DFT results

| formula | symmetry | case | theory | remark | result | measured |
|---|---|---|---|---|---|---|
| Au₂Pt₇ | P3̄1m | - | r2SCAN+rVV10 | - | density of states within about 0.2 eV of the Fermi level 1.212 states/eV per atom | - |
| vanadium(IV) telluride | P6̄m2 | no spin | rev-vdW-DF2 | - | density of states within about 0.2 eV of the Fermi level 1.185 states/eV per atom; energy relative to the ferromagnetic start 56.42 meV per V atom | - |
| SrZn₂InGe | I4mm | on the lattice of SrMg2InGe | DFT (r2SCAN) | - | density of states within about 0.2 eV of the Fermi level 0.215 states/eV per atom | - |
| Cs₂N₂F | C2/m | - | AM05 | - | density of states within about 0.2 eV of the Fermi level 0.513 states/eV per atom | - |
| Ca₂CuAgNiO₂S₂ | I4̄m2 | - | DFT (LDA) | - | density of states within about 0.2 eV of the Fermi level 0.405 states/eV per atom; spin polarisation near the Fermi level -53.31 %; largest spin moment on one atom 0.245 μB | - |
| RuPd₂Si₄ | R3̄m | - | hybrid DFT (HSE06) | - | density of states within about 0.2 eV of the Fermi level 0.293 states/eV per atom | - |
| Rh₂Al₂Si | P3̄m1 | on the lattice of Co2Al2Si | DFT-PBEsol | - | density of states within about 0.2 eV of the Fermi level 0.334 states/eV per atom; shear modulus (Hill average) 107.6 GPa; Young's modulus (Hill average) 291.4 GPa; elastic constant C11 469.6 GPa; elastic constant C12 293.1 GPa; elastic constant C13 238.9 GPa | - |
| TiAu₄ | I4/m | +3% uniaxial strain along [110] | LAK | - | density of states within about 0.2 eV of the Fermi level 0.554 states/eV per atom | - |
| LaPt | P63/mmc | - | r2SCAN+rVV10 | - | density of states within about 0.2 eV of the Fermi level 0.537 states/eV per atom; mean Fermi velocity 5.664 10⁵ m/s | - |
| dipotassium disulfide | P6₃/mmc | started as NiAs type | rSCAN | - | density of states within about 0.2 eV of the Fermi level 1.164 states/eV per atom; mean Fermi velocity 2.718 10⁵ m/s | - |
| Os₄Al | I4/m | - | WC | - | density of states within about 0.2 eV of the Fermi level 0.921 states/eV per atom | - |
| Sc₄InSnC₂ | P6̄m2 | on the lattice of Ti4InSnC2 | r2SCAN+SOC | - | density of states within about 0.2 eV of the Fermi level 0.271 states/eV per atom | - |
| Ba6MgPbO2 | Fm-3m | +1% biaxial strain in the (001) plane | AM05 | - | density of states within about 0.2 eV of the Fermi level 0.978 states/eV per atom | - |
| Pt₅Ru | Cmmm | - | BEEF-vdW | - | density of states within about 0.2 eV of the Fermi level 1.706 states/eV per atom | - |
| bcc indium metal | - | - | DFT (r2SCAN) | - | density of states within about 0.2 eV of the Fermi level 0.452 states/eV per atom; mean Fermi velocity 15.53 10⁵ m/s | - |
| NbRuIr₂ | P4/mmm | - | DFT (r2SCAN) | - | density of states within about 0.2 eV of the Fermi level 0.636 states/eV per atom; mean Fermi velocity 5.343 10⁵ m/s; Poisson's ratio (Hill average) 0.256; longitudinal speed of sound in a polycrystal 5.949 km/s; transverse speed of sound in a polycrystal 3.406 km/s; elastic Debye temperature 459.4 K | - |
| NdAgIn₃ | I4mm | - | DFT (r2SCAN) | - | density of states within about 0.2 eV of the Fermi level 1.124 states/eV per atom; spin polarisation near the Fermi level 72.37 %; largest spin moment on one atom 3.012 μB | - |
| Co₃Pd₅ | P4/mmm | - | DFT (LDA) | - | density of states within about 0.2 eV of the Fermi level 1.081 states/eV per atom; spin polarisation near the Fermi level -69.16 %; largest spin moment on one atom 1.958 μB | - |
| MnCo₃Fe₂Ni₂ | P4̄m2 | on the lattice of MnCo3Pt2Ni2 | DFT (r2SCAN) | - | density of states within about 0.2 eV of the Fermi level 0.683 states/eV per atom; spin polarisation near the Fermi level -59.12 %; largest spin moment on one atom 3.782 μB; orbital moment of the most magnetic element 0.013 μB | - |
| TiMnPdCd | Pmmm | -0.75% biaxial strain in the (010) plane | DFT-PBEsol | doubtful | density of states within about 0.2 eV of the Fermi level 0.838 states/eV per atom; mean Fermi velocity 2.511 10⁵ m/s; spin polarisation near the Fermi level -53.58 %; largest spin moment on one atom 2.378 μB; energy relative to the unstrained cell 0.863 meV/atom; mean in-plane stress, positive in tension -1.191 GPa | - |
| NdZnAl | P-62m | - | v2-sregTM | doubtful | density of states within about 0.2 eV of the Fermi level 1.725 states/eV per atom | - |
| NbWCN | Pm | - | rev-vdW-DF2 | - | density of states within about 0.2 eV of the Fermi level 0.314 states/eV per atom | - |
| MgNi₂Al | P4/mmm | - | WC | - | density of states within about 0.2 eV of the Fermi level 0.515 states/eV per atom; mean Fermi velocity 4.849 10⁵ m/s | - |
| Co₄Fe₃Ni | P4̄m2 | - | hybrid DFT (HSE06) | - | density of states within about 0.2 eV of the Fermi level 0.345 states/eV per atom; spin polarisation near the Fermi level -52.03 %; largest spin moment on one atom 3.244 μB | - |
| LiMnAs | P4/nmm | - | DFT-PBEsol | not the ground state | density of states within about 0.2 eV of the Fermi level 0.623 states/eV per atom; spin polarisation near the Fermi level -28.88 %; largest spin moment on one atom 1.721 μB; magnetocrystalline anisotropy (positive for an easy axis) 0.081 meV/atom; magnetocrystalline anisotropy per volume (positive for an easy axis) 0.868 MJ/m³; orbital moment of the most magnetic element 0.034 μB | LiMnAs (tetragonal, antiferromagnetic, P4/nmm): ordered moment 3.72 μB (for Mn, 1.6 K, neutron powder diffraction) |
| Pd₂Ge₃ | P6₃/mmc | - | WC | - | density of states within about 0.2 eV of the Fermi level 0.348 states/eV per atom | - |
| CaCuSb | P63/mmc | - | WC+SOC | - | density of states within about 0.2 eV of the Fermi level 0.194 states/eV per atom | - |
| ZrWGe₂Si₂ | C2/m | at 2.5 GPa | SCAN+rVV10 | - | density of states within about 0.2 eV of the Fermi level 0.292 states/eV per atom | - |
| SnReS₄ | C2/m | on the lattice of SnReSe4 | rVV10 | - | density of states within about 0.2 eV of the Fermi level 0.612 states/eV per atom; spin polarisation near the Fermi level 45.23 %; largest spin moment on one atom 0.756 μB | - |
| MgZnSn | P63/mmc | on the lattice of MgZnGe | DFT (LDA) | doubtful: it relaxed to a cell whose proportions differ from the given one's by over 8% | density of states within about 0.2 eV of the Fermi level 0.250 states/eV per atom | - |
| GdHgGa | P6₃/mmc | - | vdW-DF2 | - | density of states within about 0.2 eV of the Fermi level 0.790 states/eV per atom; spin polarisation near the Fermi level -36.70 %; largest spin moment on one atom 6.840 μB | - |
| Ba₂Mg₄GaSn₃ | P4̄m2 | +1.5% uniaxial strain along [001] | DFT (r2SCAN) | - | density of states within about 0.2 eV of the Fermi level 0.344 states/eV per atom; energy relative to the unstrained cell 0.871 meV/atom; uniaxial stress, positive in tension 0.879 GPa | - |